Simulation summary

Formula	Space group	Case	Functional	Remark	Magnetization M [μB per atom]	experimental value
cubic Ni	Fm-3m	-	r²SCAN	-	0.68	saturation moment per atom 0.616 μB
orthorhombic Rh3Gd2Si5	Ibam	-	PBE+U	-	0.00	-
tetragonal CrNbN2	P4/mmm	-3% [100] uniaxial strain	LDA	-	0.55	-
austenite (Fe)	-	-	PBE	not the ground state	1.06	Fe (fcc, Fm-3m): saturation moment per atom 2.5 μB (film, metastable fcc, epitaxial, high-spin, lattice constant 3.65 A)
hexagonal TaVSe4	P-6m2	(0001) biaxial strain, ε = -0.8%	PBE+rVV10L	-	0.15	-
orthorhombic V3NiO6F2	Amm2	-	PBE+U	-	0.42	-
hexagonal MnAg6O4	P6_3mc	at the lattice parameters of Na6MnO4	r²SCAN	-	0.21	-
monoclinic RuTaO4	P2_1/c	-	PBE	-	0.16	-
orthorhombic VAgMgO4	Pnma	-	r²SCAN	-	0.00	-
FeTe	P4/nmm	on the lattice of FeSe	r2SCAN+rVV10	-	1.05	-
rhombohedral FeCdC2O6	R-3	at the lattice parameters of CaCdC2O6	HSE06	-	0.40	-
monoclinic HgMn11O16	C2	-	r²SCAN	-	0.18	-
cubic Pd4Mn3O6F6	I-43m	-	r²SCAN	-	0.24	-
tetragonal Pt3Fe	P4/mmm	(001) biaxial strain, ε = +0.75%	PBEsol	-	0.00	unstrained Pt3Fe (disordered, Fm-3m): saturation moment per atom 1 μB (disordered by plastic deformation, 24.9 at.% Fe)
B27 FeB	-	(001) biaxial strain, ε = -1%	revPBE	-	0.61	unstrained FeB (FeB type, Pnma): saturation moment per atom 0.56 μB (bulk magnetic measurements)
orthorhombic VNbO4	Pmn2_1	-	PBE	-	0.33	-
monoclinic Ni2Fe5	C2/m	-	LDA	-	2.07	-
B20 MnSi	-	-	PBEsol	-	0.45	saturation moment per atom 0.2 μB (below Curie temperature)
tetragonal AlMnLa2O6	P4/mmm	12 GPa	r²SCAN	doubtful	0.40	-
MnTi2S2Se2	C2/m	-	r2SCAN+rVV10	-	0.47	-
Fe3ZnMn4O12	R-3	-	PBE+U	-	1.50	-
LaCrGe3	P63/mmc	-	LDA	-	0.24	saturation moment per atom 0.24 μB (hexagonal, magnetization)
trigonal ZnCrSe2	P3m1	-	PBE	-	1.00	-
ReNiGe	F-43m	-	rSCAN	-	0.92	-